Q: What does DFT-r2SCAN give for Fe₁₂CuN₄ in Im3̄, No. 204?
A: The ρ_calc is 7.12 g/cm^3, the energy above the convex hull of competing phases is 93 meV atom⁻¹, the E_coh per atom is 4.64 eV atom⁻¹ and the electronic density of states at the Fermi level N(E_F) is 0.38 per eV per atom.

Task: estimate the DFT-PBE result for HoOsB₂ in Pnma, No. 62.
Answer: rigidity modulus 130 GPa and Young's modulus 324 GPa

Q: What does a learned potential, quasi-harmonic to first order, on a structure that the potential relaxed and DFT didn't give for LaCrTeO₆ in P3̄1c, No. 163?
A: The orientationally averaged coefficient of linear thermal expansion α at 300 K from a machine-learned interatomic potential is 3.9 ppm/°C, the mean α_L (ML potential, 300–1000 K) is 5.1 ppm/°C, the thermodynamic Grüneisen parameter at 300 K computed with a machine-learned interatomic potential is 0.76, the (∂P/∂T)_V at 300 K from a machine-learned interatomic potential is 1.72 MPa/K, the linear thermal expansion coefficient along the a axis at 300 K from a machine-learning potential is 5.1 ppm/°C and the linear thermal expansion coefficient along the b axis at 300 K from a machine-learned potential is 5.1 ppm/°C.

Task: estimate the r²SCAN+U+rVV10 result for Sr₂MnFeO₄ in I4̄2m, No. 121.
Answer: ρ_calc 5.23 g/cm^3 and energy above the convex hull of competing phases 73 meV atom⁻¹

Task: estimate the DFT-r2SCAN result for Y₂Os₂Rh₃B₄ in Fmmm, No. 69.
Answer: ρ_calc 9.99 g/cm^3, energy above the convex hull of competing phases 44 meV atom⁻¹, E_coh per atom 6.61 eV atom⁻¹ and electronic density of states at the Fermi level N(E_F) 0.46 per eV per atom

Task: estimate the DFT-r2SCAN result for trirutile LiTaWO₆.
Answer: mean atomic volume 11 Å³/atom

Task: estimate the r²SCAN+rVV10 result for BaLaCuTe3 in Cmcm.
Answer: total magnetic moment per atom 0.0 Bohr magnetons per atom

Task: estimate the r²SCAN+U result for CoSnF₆ in R3̄, No. 148.
Answer: mean atomic volume 13 Å³/atom
Experimentally, it has a volume of 13.65 Å³/atom (diffraction).

Q: What does r²SCAN+rVV10 give for Gd(OH)₂Cl·H₂O in P2₁/m, No. 11?
A: The calculated min. direct gap is 4.45 eV.

Task: estimate the DFT-r2SCAN result for ThV₂O₆ in P4/mmm, No. 123.
Answer: formation energy -3.1 eV atom⁻¹

Q: What does DFT-r2SCAN give for RbP₂N₃F₂ in P31m, No. 157?
A: The ρ_calc is 3.29 g/cm^3, the energy above the convex hull of competing phases is -30 meV atom⁻¹ and the E_coh per atom is 4.47 eV atom⁻¹.

Task: estimate the DFT-r2SCAN result for LaRhTl₂ in Cmcm, No. 63.
Answer: mean atomic volume 24 Å³/atom

Task: estimate the DFT-r2SCAN result for RbScInSe3 in C2/m.
Answer: formation energy -1.5 eV atom⁻¹

Task: estimate the DFT-PBE result for Li₃Si in Cmmm, No. 65.
Answer: mean atomic volume 16 Å³/atom

Task: estimate the r²SCAN+rVV10 result for Tl₃BeF₅ in Fm3̄m, No. 225.
Answer: total magnetic moment per atom 0.0 Bohr magnetons per atom

Task: estimate the DFT-r2SCAN result for CaBi₂ in Cmcm, No. 63.
Answer: total magnetic moment per atom 0.0 Bohr magnetons per atom